[SevenNet-l3i5+D3(BJ) (machine-learned potential)] ordered Na0.75Li0.25S (P-3m1, #164), (0001) in-plane biaxial strain of +2.4%: strain-induced change in total energy = 4.701 meV per atom, average in-plane normal stress (+ tensile, − compressive) = 1.523 GPa
[SevenNet-l3i5 (machine-learned potential)] ordered MgZr0.5Ti0.5O3 (P4/mmm, #123): elastic stiffness constant C44 = 45.15 GPa
[DFT (PBE)] Al3P2As (P3m1, #156), -0.75% [1-100] uniaxial strain: theoretical Eg^dir = 1.771 eV
[r2SCAN meta-GGA] ordered Sn0.5Si0.5Ge2Pb (Amm2, #38), (010) in-plane biaxial strain of +0.75%: lattice constant a = 4.318 angstrom, unit-cell edge length b = 8.535 angstrom, lattice parameter c = 12.36 angstrom, density ρ = 6.208 g/cm3, average nearest-neighbor distance ⟨dNN⟩ = 2.566 angstrom, distance from tin to the closest atom in its first coordination shell = 2.626 angstrom
[DFT (PBE)] ordered Ba0.875Ca0.125ZrO3 (Pm-3m, #221): formation energy = -3.3 eV per atom
[DFT (PBEsol)] ZrVIrSi2 (I-4m2): density ρ = 8.380 g/cm3, average nearest-neighbor distance ⟨dNN⟩ = 2.475 angstrom, lattice constant a = 3.929 angstrom, lattice parameter c = 10.03 angstrom, average Ir-site bond length (8 nearest neighbors) = 2.584 angstrom
[GLLB-SC] WSSe, 2D sheet, uniaxial strain εxx = +2%, x ∥ shortest lattice vector: effective mass of electrons = 0.29 m0
[SCAN] SiGe (P3m1), +1.2% uniaxial strain along [11-20]: volume = 21 Å3/atom
[WC] MgSnN2 (R-3m, #166): effective mass of electrons = 0.15 m0
[PET-MAD-S 1.6 (machine-learned potential)] NbMoCN (P3m1, #156), (0001) in-plane biaxial strain of +2.4%: strain-induced change in total energy = 19.65 meV per atom, average in-plane normal stress (+ tensile, − compressive) = 12.00 GPa
[DFT-LDA] LaAlO3 (R-3, #148) (remark: doubtful): effective mass of electrons = 0.91 m0
[DFT (PBEsol)] ZnCd5Te6 (P31m, #157), (0001) in-plane biaxial strain of +2%: volume = 34 Å3/atom
[r2SCAN meta-GGA] Ag2PbGeTe4 (Ama2, #40), (001) plane strained biaxially by -2.4%, remaining dimensions unchanged: orientationally averaged effective hole mass (harmonic average) = 0.264 m0, strain-induced change in total energy = 8.193 meV per atom, average in-plane normal stress (+ tensile, − compressive) = -1.708 GPa
[DFT (PBE)] La2Au4CdGe (R-3m, #166), (10-10) in-plane biaxial strain of +1.6% (remark: doubtful: the k-mesh, or the interpolation on it, may be too coarse): density of electronic states g(E) within roughly 0.2 eV on either side of the Fermi level = 0.459 states/eV per atom
[optB86b-vdW] RbWN2F (P4/mmm): volume = 14 Å3/atom
[r2SCAN meta-GGA] TaFe6Si6 (P6/mmm) (remark: not the ground state): net spin moment = 1.0 μ_B/atom
[r2SCAN meta-GGA] InI3O9 (P6_3, #173) (remark: without LO-TO splitting): highest phonon wavenumber at q = 0 (without LO–TO splitting) = 842 cm^-1
[GLLB-SC] alpha-cristobalite GeO2 (P4_12_12, #92), (110) in-plane biaxial strain of +0.8%: theoretical VBM–CBM gap = 6.3 eV [experiment: unstrained GeO2 (rutile, P42/mnm): band gap 4.68 eV (10 K, optical absorption)]
[MACE-MPA-0 (machine-learned potential)] Sn5Ge3 (P-43m), +2.4% biaxial strain in the (001) plane: volume = 31 Å3/atom
[revPBE] Cu2MgHfS4 (P-3m1, #164): density of electronic states g(E) within roughly 0.2 eV on either side of the Fermi level = 0.447 states/eV per atom
[PBE+U] Co2SO6 (P4_2/mnm, #136): volume = 9 Å3/atom
[DFT (PBE)] TmCr5Cd (P6_3/mmc, #194): volume = 16 Å3/atom
[PET-OMat-S (machine-learned potential)] CuAlSiSe4 (I-4, #82), (001) plane strained biaxially by +3%, remaining dimensions unchanged (remark: without LO-TO splitting): highest phonon wavenumber at q = 0 (without LO–TO splitting) = 380 cm^-1
[PBEsol+U] CrF3 (R-3c, #167), opposite spins on successive (0001) layers: net spin moment = 0.0 μ_B/atom